DFT results

Cu<sub>2</sub>PbO<sub>3</sub> [Cmmm, no. 65] by HSE06 hybrid DFT → V/N 13.7 Å³ per atom
Al<sub>2</sub>BAs<sub>3</sub> [I-4m2, no. 119] by r2SCAN meta-GGA → Hill shear modulus 56.24 GPa, Young's modulus (Voigt–Reuss–Hill average) 139.3 GPa, C<sub>11</sub> 168.7 GPa, C<sub>12</sub> 28.61 GPa, C<sub>13</sub> 60.33 GPa
Ag<sub>2</sub>CaSiSe<sub>2</sub>S<sub>2</sub> [C2, no. 5] by DFT-LDA → formation energy per atom -0.79 eV atom⁻¹
Zn<sub>2</sub>CoZr<sub>3</sub> [P4/mmm, no. 123] by r2SCAN+rVV10 (remark: not the ground state; doubtful) → N(E) within ~0.2 eV of E<sub>F</sub> 0.558 states/eV per atom
RuFeRb<sub>2</sub>O<sub>6</sub> [R3m, no. 160] by rMS-RPBEl (remark: doubtful: it includes the strain energy of another functional's geometry) → formation energy per atom -1.06 eV atom⁻¹
AlPdTi [P6<sub>3</sub>/mmc, no. 194], +2% (0001) biaxial strain, out-of-plane dimension fixed by r2SCAN meta-GGA → N(E) within ~0.2 eV of E<sub>F</sub> 0.702 states/eV per atom, E(ε) − E(0) 13.48 meV per atom, mean in-plane normal stress in the tension-positive convention 6.771 GPa
GaHf<sub>5</sub>N<sub>4</sub> [I4/m, no. 87], P = 6 GPa by DFT-LDA → N(E) within ~0.2 eV of E<sub>F</sub> 0.310 states/eV per atom
GeSi<sub>2</sub> [I4<sub>1</sub>/amd, no. 141], P = 1 GPa by DFT-LDA → calculated E<sub>g</sub> (direct) 0.331 eV
MoTiGe<sub>2</sub> [Imm2, no. 44] by WC → calculated band gap 0.00 eV
B5N4As [I-4] by DFT (PBEsol) → static refractive index n(0) averaged over directions 2.466, Δn (n<sub>e</sub> − n<sub>o</sub>) -0.022
H<sub>8</sub>PNF<sub>2</sub> [F-43m, no. 216] by DFT-LDA → CBM effective mass 0.71 mₑ
K<sub>3</sub>Rb<sub>3</sub>Te<sub>2</sub>SSe<sub>3</sub> [R3, no. 146] by r2SCAN meta-GGA → CBM effective mass 0.37 mₑ
GaInSeTe [P3m1, no. 156] by optB88-vdW → V/N 31.6 Å³ per atom
Zn<sub>2</sub>Cd<sub>4</sub>Ca [I4/mmm, no. 139] by r2SCAN meta-GGA → crystallographic density D<sub>x</sub> 7.120 g/cc, mean nearest-neighbour distance 2.860 Å, cell length a 7.329 Å, unit-cell edge length c 5.388 Å, mean bond length between the Cd site and its 11 nearest neighbours 3.034 Å
hcp Au [P6<sub>3</sub>/mmc, no. 194], +0.5% uniaxial strain parallel to [11-20] by SevenNet-0 (machine-learned potential) → V/N 18.2 Å³ per atom; vs experiment: unstrained Au (P63/mmc): volume 17.77 Å³/atom (diffraction)
TiTa2W3 [Amm2] by AM05 → N(E) within ~0.2 eV of E<sub>F</sub> 0.944 states/eV per atom